Simulation summary

Within r2SCAN, Ni3Co2Si10 in Immm (-3% uniaxial strain along [100]) is found to have a longest distance from Co to its first shell of neighbours of 2.308 Å and a mean transverse strain of 0.941 %. ordered PbTe0.5Se0.5 in Pmc21 was studied in PET-OMAD-S (machine-learned potential) (remark: doubtful: it includes the strain energy of another functional's geometry), where its energy of formation equals -0.4 eV/atom. Within PET-MAD-S 1.6 (machine-learned potential), NbAs in I41md (remark: without LO-TO splitting) is found to have a top optical phonon of 271 cm-1. When it is measured, the highest zone-centre phonon is 275 cm⁻¹ (body-centred tetragonal, non-centrosymmetric (C4v), single crystal, 300 K, Raman spectroscopy). monoclinic NaOH in P21/m was studied in GW (G0W0 from PBE), where its theoretical smallest direct gap equals 5.867 eV. RbOH in P21/m was studied in LDA, where its theoretical smallest direct gap equals 3.010 eV. Within GW (G0W0 from PBE), CuAu-I Ga0.5Al0.5As is found to have a theoretical band gap of 1.4 eV. wurtzite SiC was studied in HSEsol, where its theoretical band gap equals 3.1 eV. Experimentally, it has a band gap of 3.2 eV (2H). V3Ti3C4Si2 in P3m1 was studied in SevenNet-l3i5 (machine-learned potential), where its volume equals 11 Å³/atom. Within PET-OMat-S (machine-learned potential), Pt2Si in P63/mmc (at 12 GPa) is found to have a volume of 14 Å³/atom. Measurements on Pt2Si (I4/mmm) at ambient pressure find a volume of 15.49 Å³/atom (diffraction). LiBr2F in P4/mmm was studied in WC, where its volume equals 22 Å³/atom. SnBa3S5 in I4/mcm was studied in PBEsol, where its hole mass (harmonic mean over directions) equals 0.736 m_e. ordered Sn0.25Si0.75O2 in C2 was studied in rSCAN (remark: doubtful: it includes the strain energy of another functional's geometry), where its energy of formation equals -2.7 eV/atom.